Crystal & Symmetry & System & observed & Theory & Remark & Result \\
\hline
Au$_2$InY & No. 194 & - & Au2InY (Fm-3m): volume 20.58 Å³/atom (diffraction) & r2SCAN & - & volume per atom 21.7 Å³ per atom \\
GaIn$_2$N$_3$ & No. 157 & neutral V$_{\mathrm{In}}$ defect (site 2 of 2), 36-atom supercell & - & r2SCAN & - & total spin magnetic moment of the cell 3.001 μ_B; largest local magnetic moment (spin contribution) 0.542 μ_B \\
Ba$_4$CuPdZn$_2$ & No. 187 & Mg$_{\mathrm{Zn}}$ defect (next to 3 Pd), on 1 of 8 sublattice sites & - & HISS & - & density of states within about 0.4 eV of the Fermi energy 0.734 states/eV per atom \\
Ni$_5$Si$_2$ & No. 66 & neutral V$_{\mathrm{Si}}$ defect, 28-atom cell, Si-rich growth conditions & - & PBEsol & doubtful: it relaxed to a cell whose proportions differ from the given one's by over 8% & energy of formation 3.32 eV \\
CoSe$_2$ & No. 164 & free-standing 2D crystal, 2L & bulk CoSe2 (phase not stated): band gap 0 eV (a metal, no gap) & HSE06 & - & calculated electronic band gap 0.00 eV \\
Pt3B2 & R-3c & - & - & r2SCAN & - & formation energy from the elements -0.25 eV per atom \\
cubic antiperovskite Ba$_3$NSn & - & - & - & optB86b-vdW & - & density of states within about 0.4 eV of the Fermi energy 1.181 states/eV per atom \\
LiNbOsSn(110) surface & No. 216 & 11.1 Å slab & - & r2SCAN & - & calculated electronic band gap 0.00 eV \\
In$_5$Sc$_4$Ti & No. 123 & - & - & r2SCAN & - & volume per atom 21.6 Å³ per atom \\
TiNbMo & P3m1 & (11-20) surface, 11.2 Å film & - & HSE03+SOC & - & density of states within about 0.2 eV of the Fermi energy 0.937 states/eV per atom \\
I$_6$InRbTlY & No. 146 & - & - & SCAN & - & calculated electronic band gap 2.99 eV \\
ScTe$_3$ & - & neutral V$_{\mathrm{Te}}$ defect (6-fold site) in a sheet, 32-atom supercell & - & mBEEF & doubtful & work function φ 5.07 eV \\
CaLa2Ir & R-3m & (11-20) surface, 6.2 Å film & - & HSE06 & doubtful: it includes the strain energy of another functional's geometry & surface energy σ 0.79 J/m^2 \\
Ge$_2$Mn$_3$SiZr$_3$(10$\bar{1}$0) surface & No. 189 & 11.3 Å slab & - & r2SCAN & doubtful & surface energy σ 2.18 J/m^2 \\
Ge2SSe & P21/c & sheet, 1 layer & Ge2SSe (alloy, Pnma): ionisation energy 5.6 eV (XPS) & rev-vdW-DF2 & - & ionisation energy 4.88 eV \\
andalusite (Al$_2$O$_5$Si) & - & Ni$_{\mathrm{Al}}$ defect (6-fold site), on 1 of 8 sublattice sites & undoped Al2O5Si (andalusite, Pnnm): band gap 9.2 eV (300 K, normal-incidence specular reflectance) & HISS & - & calculated widest gap in the density of states around E$_F$ 3.850 eV; calculated energy of the lowest unoccupied state relative to the highest occupied state 3.850 eV; total spin magnetic moment of the cell 1 μ_B; largest local magnetic moment (spin contribution) 0.926 μ_B \\
In$_5$IrZr & No. 123 & - & - & HSE12s & - & density of states within about 0.4 eV of the Fermi energy 0.353 states/eV per atom \\
GePtSn & No. 216 & - & - & PET-MAD-S 1.6 (machine-learned potential) & - & volume per atom 20.5 Å³ per atom \\
NiTi & Pnma & (001) surface, 10.1 Å film & - & LDA & - & density of states within about 0.2 eV of the Fermi energy 1.158 states/eV per atom \\
Ti2Pd2InSb & Fdd2 & neutral Pd-on-In antisite, 24-atom cell & - & RS-DDH & doubtful: the moment doesn't fit the electron count, so bands are partly filled on this k-mesh & calculated energy of the lowest unoccupied state relative to the highest occupied state 0.000 eV; total spin magnetic moment of the cell 2 μ_B; largest local magnetic moment (spin contribution) 0.530 μ_B \\
PSb$_3$Zr$_5$ & No. 193 & neutral N$_{\mathrm{i}}$ defect, 36-atom supercell & - & r2SCAN & - & largest atomic shift in the host crystal 0.254 Å \\
Al$_2$As$_3$Ga$_3$N$_2$(11$\bar{2}$0) surface & No. 160 & 3.7 Å slab & - & PBEsol & - & electron affinity (EA) 3.40 eV \\
FeHf$_2$PtSb$_2$ & No. 122 & - & - & PBEsol & - & elastic Debye temperature θ$_D$ 305.6 K \\
ordered Mo$_{0.75}$W$_{0.25}$S$_2$ & No. 44 & - & - & r2SCAN+D3(BJ) & - & lattice parameter a 3.169 Å; unit-cell parameter b 24.71 Å; c 5.489 Å; density 5.625 g/cc; average distance from each atom to its closest neighbor 2.400 Å; average bond length from S to its 3 closest atoms 2.401 Å \\
Bi$_4$Sb$_2$Se$_3$Te$_6$ & No. 156 & P$_{\mathrm{Se}}$ defect (site 3 of 3), on 1 of 9 sublattice sites & - & vdW-DF3-opt1 & - & calculated widest gap in the density of states around E$_F$ 0.275 eV; calculated energy of the lowest unoccupied state relative to the highest occupied state 0.000 eV \\
AlLa$_2$Pd$_3$Si$_4$ & No. 115 & - & - & r2SCAN & - & lattice parameter a 4.227 Å; c 10.34 Å \\
Ba3Hf3As5P & Cm & - & - & r2SCAN+rVV10 & - & volume per atom 25.9 Å³ per atom \\
Zr4NbZn5 & P4/mmm & - & - & PET-MAD-S 1.6 (machine-learned potential) & - & formation energy from the elements -0.27 eV per atom \\
Al$_6$Cu$_2$Ru(10$\bar{1}$0) surface & No. 164 & 10.5 Å slab & - & r2SCAN & - & density of states within about 0.2 eV of the Fermi energy 0.429 states/eV per atom \\
SrCuTeF & P4/nmm & Sb substituting for Te, 1 in 8 & - & HISS & doubtful & total spin magnetic moment of the cell 1 μ_B \\
Ru$_2$VZn & No. 225 & neutral Vac$_{\mathrm{Zn}}$ defect, 32-atom supercell & - & r2SCAN & - & average outward movement of the atoms coordinating the defect site -0.083 Å; largest atomic shift in the host crystal 0.083 Å \\
GeInTe$_2$(11$\bar{2}$0) surface & No. 166 & 8.5 Å slab & - & r2SCAN & - & surface energy σ 0.20 J/m^2 \\